DFT results

DFT (PBEsol) run on tetragonal LaCo2Ge2 (space group I4/mmm) finished: DOS near E_F (about ±0.2 eV) = 0.888 states/eV per atom
HSE06 hybrid DFT run on monoclinic CuNb13O33 (space group C2/m), +3% biaxial strain in the (100) plane finished: cell volume per atom = 15 A^3/atom; vs measured: unstrained CuNb13O33 (C2/m): volume = 14.04 Å³/atom (294 K, diffraction)
r2SCAN meta-GGA run on orthorhombic La2Sc6SbAs7 (space group Imm2), on the lattice of Y2Sc6SbAs7 finished: mean NN distance = 2.732 Å, mean distance between the lanthanum site and the 6 closest atoms = 2.928 Å
TASK run on cubic perovskite thallium manganese fluoride, +2% uniaxial strain along [001] finished: magnetization M = 0.0 Bohr magnetons per atom
DFT (PBEsol) run on ZnGeN2 (space group R3m) finished: cell volume per atom = 12 A^3/atom; vs measured: ZnGeN2 (Pna21): volume = 11.40 Å³/atom (diffraction)
PET-OMat-S (machine-learned potential) run on hexagonal Hf4InGaN2 (space group P-6m2) finished: cell volume per atom = 16 A^3/atom
HSE06 hybrid DFT run on tetragonal Ca2Ti2O5 (space group P4/mmm) finished: elastic constant C33 = 188.8 GPa, elastic constant C44 = 42.53 GPa, Poisson's ratio (Voigt–Reuss–Hill average) = 0.303, longitudinal wave velocity of the polycrystalline aggregate = 8.024 km s⁻¹, transverse sound velocity v_t of the polycrystalline aggregate = 4.269 km s⁻¹, Debye temperature Θ_D from the average sound velocity = 619.5 K
HSE06 hybrid DFT run on hexagonal Ru3GaGe2 (space group P6/mmm) (remark: doubtful: it includes the strain energy of another functional's geometry) finished: E_form = -0.2 eV/atom